First-principles data

- SrMoO4 (I41/amd): r2SCAN-L formation energy -2.69 eV/atom; vs measured: SrMoO4 (I41/a): formation enthalpy = -1549 kJ/mol (298 K, Kubaschewski's thermochemical tables)
- Mn5Fe (Amm2): r2SCAN meta-GGA (remark: doubtful: a missing or small moment may come from starting with too little spin, or none) formation energy 0.51 eV/atom
- Mg3Ni2In2 (R-3m): DFT (PBEsol) formation energy -0.18 eV/atom
- FeCo8 (I4/mmm): PET-OMat-S (machine-learned potential) formation energy 0.01 eV/atom
- CoNi7B4 (Cmm2): HSE06 hybrid DFT (remark: doubtful) formation energy -0.22 eV/atom
- YGaBr6 (Fm-3m): r2SCAN meta-GGA formation energy -1.42 eV/atom
- MnCu2Ga (Fm-3m), relaxed from Fm-3m: HSE06 hybrid DFT (remark: doubtful: it includes the strain energy of another functional's geometry) formation energy -0.16 eV/atom
- InGa3AsSb3 (Amm2): r2SCAN meta-GGA formation energy -0.26 eV/atom
- AlPO4 (Cmcm): r2SCAN meta-GGA (remark: doubtful: two programs disagree under PBEsol) formation energy -2.87 eV/atom; vs measured: AlPO4 (P3221): formation enthalpy = -1734 kJ/mol, or -2.995 eV/atom (298.15 K, HF solution calorimetry of Juza et al.)
- HgGeH6 (Fm-3m): DFT (PBEsol) formation energy 0.33 eV/atom
- MnPt7 (I4/mmm): SOGGA11 (remark: doubtful: it includes the strain energy of another functional's geometry) formation energy -0.20 eV/atom
- InB2N2Sb (P3m1): r2SCAN+rVV10 formation energy 0.34 eV/atom
- HfTi2B4 (Immm): BLYP (remark: doubtful: it includes the strain energy of another functional's geometry) formation energy -0.78 eV/atom
- Sc2InGaO6 (R3), R3 configuration, 67% heteroatomic pairs: MACE-MPA-0 (machine-learned potential) formation energy -2.67 eV/atom
- CsAuBr2 (P4/nmm): optB88-vdW formation energy -1.12 eV/atom
- Tl2CdPbS4 (P4/nbm): HSE06 hybrid DFT (remark: doubtful: it includes the strain energy of another functional's geometry) formation energy -0.33 eV/atom
- ScNi4Zn (F-43m): r2SCAN meta-GGA formation energy -0.39 eV/atom
- Cs2Rb2KCuSb2 (R-3m): vdW-DF-cx (remark: doubtful: it includes the strain energy of another functional's geometry) formation energy -0.47 eV/atom
- NaC (P-6m2): PET-OMat-S (machine-learned potential) formation energy 2.29 eV/atom; vs measured: Na2C2 (I41/acd): formation enthalpy = 17.16 kJ/mol (298 K)
- Hf4WSe5Te5 (P3m1): HSE06 hybrid DFT (remark: doubtful: it includes the strain energy of another functional's geometry) formation energy -0.98 eV/atom
- Cd4ZnS3Te2 (Cm): MACE-MPA-0 (machine-learned potential) formation energy -0.58 eV/atom
- CsNa2Bi (R-3m): DFT (PBEsol) formation energy -0.37 eV/atom
- Y4AgAuZn2 (Pmm2): r2SCAN+rVV10 (remark: doubtful: it includes the strain energy of another functional's geometry) formation energy -0.53 eV/atom
- Ta2PdNi3Al2 (P3m1): r2SCAN-L (remark: doubtful: it includes the strain energy of another functional's geometry) formation energy -0.43 eV/atom
- InScCl6 (C2): DFT-LDA formation energy -1.83 eV/atom
- MgPbHg6Se8 (Pm): r2SCAN meta-GGA formation energy -0.39 eV/atom
- W3Nb3Pt2 (Pmm2): PET-OMat-S (machine-learned potential) formation energy -0.21 eV/atom
- SbSeO (I4/mmm): DFT (PBEsol) formation energy -0.70 eV/atom
- Cu2ZnTiS4 (Pmn21): r2SCAN meta-GGA formation energy -0.91 eV/atom
- CoTi2Te4 (C2/m): RPA@r2SCAN (remark: doubtful: it includes the strain energy of another functional's geometry) formation energy -0.58 eV/atom
- CaAu4In2Sn (R-3m): DFT (PBEsol) formation energy -0.34 eV/atom
- Ag5Cu3 (P4/mmm): SOGGA11 formation energy 0.03 eV/atom